Simulation summary

With rev-vdW-DF2, we obtain for TaNbW2Mo8 (P-1) a density of states within about 0.4 eV of the Fermi level of 0.528 states/eV per atom. Calculations on Au4Sn2Se3STe2 (P1) (on the lattice of Ag4Sn2Se3STe2) with r²SCAN (remark: without LO-TO splitting) yield a highest zone-center phonon of 352 cm-1. With optB86b-vdW, we obtain for BeAg2SnTe2Se2 (C2) a calculated band gap of 0.39 eV. Calculations on SrBiS2Cl (C2/m) with r2SCAN+D4 yield a hole mass (harmonic mean over directions) of 2.853 m_e. With PET-OMat-S (machine-learned potential), we obtain for HfNi3 (Pm-3m) a shear modulus (Hill average) of 82.07 GPa, a Young's modulus (Hill average) of 213.2 GPa, an elastic constant C11 of 261.7 GPa, an elastic constant C12 of 134.3 GPa, an elastic constant C44 of 97.24 GPa and a Poisson's ratio (Hill average) of 0.299. With r²SCAN, we obtain for Zr3SSeTe4 (P3m1) (+2% biaxial strain in the (0001) plane, other dimensions held) a calculated band gap of 0.00 eV. In the lab, InNbO4 (P2/c) shows a volume of 11.96 Å³/atom (diffraction). Calculations on InNbO4 (C2/m) with MACE-MPA-0 (machine-learned potential) yield a volume of 14.9 Å³/atom. Calculations on HfSi3C4 (P-4m2) (on the lattice of TiSi3C4) with GGA-PBEsol yield a lowest optical phonon at the zone centre (negative if imaginary) of 109.3 cm⁻¹.